{"formula": "LuScB2O6", "sg": "R-3", "case": "+1% [0001] uniaxial strain", "xc": "PET-OMat-S (machine-learned potential)", "remark": "without LO-TO splitting", "highest optical phonon frequency at Γ [1/cm]": 1198}
{"formula": "tetrachlorosilane (SiCl4)", "sg": "I-42m", "xc": "DFT (LDA)", "remark": "without LO-TO splitting", "highest optical phonon frequency at Γ [1/cm]": 592}
{"formula": "cinnabar-type mercuric selenide", "experiment": "HgSe (F-43m): highest zone-centre phonon = 133 cm⁻¹ (90 K, Raman scattering)", "xc": "rVV10", "remark": "without LO-TO splitting", "highest optical phonon frequency at Γ [1/cm]": 199}
{"formula": "Sn2Si3C3", "sg": "Pm", "case": "+1% biaxial strain in the (100) plane, other dimensions held", "xc": "DFT (r2SCAN)", "remark": "without LO-TO splitting", "highest optical phonon frequency at Γ [1/cm]": 991}
{"formula": "AgHS", "sg": "Aem2", "xc": "PET-OMat-S+D3(BJ) (machine-learned potential)", "remark": "without LO-TO splitting", "highest optical phonon frequency at Γ [1/cm]": 2377}
{"formula": "CsCd2BO3BrCl", "sg": "R3", "xc": "hybrid DFT (HSE06)", "remark": "without LO-TO splitting", "highest optical phonon frequency at Γ [1/cm]": 1251}
{"formula": "ordered ScOCl0.5Br0.5", "sg": "P4mm", "xc": "MACE-MPA-0 (machine-learned potential)", "remark": "without LO-TO splitting", "highest optical phonon frequency at Γ [1/cm]": 559}
{"formula": "Ag2HgPbTe4", "sg": "I-42m", "xc": "PET-OMat-S (machine-learned potential)", "remark": "without LO-TO splitting", "highest optical phonon frequency at Γ [1/cm]": 132}
{"formula": "Mg2InN", "sg": "P63/mmc", "xc": "DFT-PBEsol", "remark": "without LO-TO splitting", "highest optical phonon frequency at Γ [1/cm]": 489}
{"formula": "CsYCdSe3", "sg": "Cmcm", "xc": "DFT (r2SCAN)", "remark": "without LO-TO splitting", "highest optical phonon frequency at Γ [1/cm]": 216}
{"formula": "In5GaAs6", "sg": "P3m1", "xc": "DFT (r2SCAN)", "remark": "without LO-TO splitting", "highest optical phonon frequency at Γ [1/cm]": 248}
{"formula": "NaIn2I3", "sg": "Immm", "case": "(010) plane strained biaxially by -1.5%", "xc": "DFT (r2SCAN)", "remark": "without LO-TO splitting", "highest optical phonon frequency at Γ [1/cm]": 141}
{"formula": "PdCuAsO", "sg": "P4/nmm", "xc": "DFT (r2SCAN)", "remark": "without LO-TO splitting", "highest optical phonon frequency at Γ [1/cm]": 520}
{"formula": "YNb2Ge2", "sg": "I4/mmm", "case": "at the lattice parameters of YV2Ge2", "xc": "DFT (r2SCAN)", "remark": "without LO-TO splitting", "highest optical phonon frequency at Γ [1/cm]": 351}
{"formula": "3R-molybdenum disulphide", "sg": "R3m", "case": "+3% [11-20] uniaxial strain", "experiment": "unstrained MoS2 (P63/mmc): highest zone-centre phonon = 470 cm⁻¹ (300 K, infrared reflectivity)", "xc": "rev-vdW-DF2", "remark": "without LO-TO splitting", "highest optical phonon frequency at Γ [1/cm]": 451}
{"formula": "Hf2Zr2Al3", "sg": "P6/mmm", "xc": "PET-OMat-S (machine-learned potential)", "remark": "without LO-TO splitting", "highest optical phonon frequency at Γ [1/cm]": 416}
{"formula": "Pb2CdSnSe4", "sg": "R3m", "case": "-1.6% uniaxial strain along [0001]", "xc": "DFT-PBEsol", "remark": "without LO-TO splitting", "highest optical phonon frequency at Γ [1/cm]": 156}
{"formula": "SrBi2O4", "sg": "R-3m", "case": "+3% uniaxial strain along [11-20]", "xc": "CHGNet 0.3.0+D3(BJ) (machine-learned potential)", "remark": "without LO-TO splitting", "highest optical phonon frequency at Γ [1/cm]": 630}
{"formula": "Na2InPS4", "sg": "I-42m", "xc": "DFT-PBEsol", "remark": "without LO-TO splitting", "highest optical phonon frequency at Γ [1/cm]": 521}
{"formula": "K2YBiS4", "sg": "P2/m", "case": "+2.25% uniaxial strain along [100]", "xc": "PET-OMAD-S (machine-learned potential)", "remark": "without LO-TO splitting", "highest optical phonon frequency at Γ [1/cm]": 259}
{"formula": "CaFe2O4-type strontium indate", "case": "(010) plane strained biaxially by -1%", "xc": "DFT-PBEsol", "remark": "without LO-TO splitting", "highest optical phonon frequency at Γ [1/cm]": 597}
{"formula": "CaLaNi2As2", "sg": "P-3m1", "xc": "DFT (r2SCAN)", "remark": "without LO-TO splitting", "highest optical phonon frequency at Γ [1/cm]": 251}
{"formula": "tellurium (Te)", "sg": "R-3", "experiment": "Te (P3221): highest zone-centre phonon = 142 cm⁻¹ (Raman)", "xc": "DFT (LDA)", "remark": "doubtful: it relaxed to a cell whose proportions differ from the given one's by over 8%; without LO-TO splitting", "highest optical phonon frequency at Γ [1/cm]": 124}
{"formula": "CaLa2CuAl3Ge2", "sg": "Amm2", "xc": "PET-OMat-S (machine-learned potential)", "remark": "without LO-TO splitting", "highest optical phonon frequency at Γ [1/cm]": 261}
{"formula": "TiSn", "sg": "P63/mmc", "xc": "DFT-PBEsol", "remark": "without LO-TO splitting", "highest optical phonon frequency at Γ [1/cm]": 273}
{"formula": "MAX-phase niobium gallium carbide", "case": "(10-10) plane strained biaxially by +0.8%", "xc": "DFT-PBEsol", "remark": "without LO-TO splitting", "highest optical phonon frequency at Γ [1/cm]": 658}
{"formula": "Mn2P", "sg": "I4/mcm", "xc": "PET-OMat-S (machine-learned potential)", "remark": "without LO-TO splitting", "highest optical phonon frequency at Γ [1/cm]": 493}
{"formula": "ordered Cd0.5Hg0.5Se0.5Te0.5", "sg": "R3m", "xc": "DFT (r2SCAN)", "remark": "without LO-TO splitting", "highest optical phonon frequency at Γ [1/cm]": 169}
{"formula": "Eu4PtPd", "sg": "C2/m", "xc": "DFT (r2SCAN)", "remark": "without LO-TO splitting", "highest optical phonon frequency at Γ [1/cm]": 116}
{"formula": "ordered Ta0.5Nb0.5Ni2Al3", "sg": "I4/mmm", "xc": "DFT-PBEsol", "remark": "without LO-TO splitting", "highest optical phonon frequency at Γ [1/cm]": 362}
{"formula": "indium(I) chloride (InCl)", "sg": "P6_3/mmc", "xc": "hybrid DFT (HSE06)", "remark": "without LO-TO splitting", "highest optical phonon frequency at Γ [1/cm]": 77}
{"formula": "MgY2Te4", "sg": "R-3m", "case": "at the lattice parameters of MgBi2Te4", "xc": "HSE06+D3", "remark": "without LO-TO splitting", "highest optical phonon frequency at Γ [1/cm]": 239}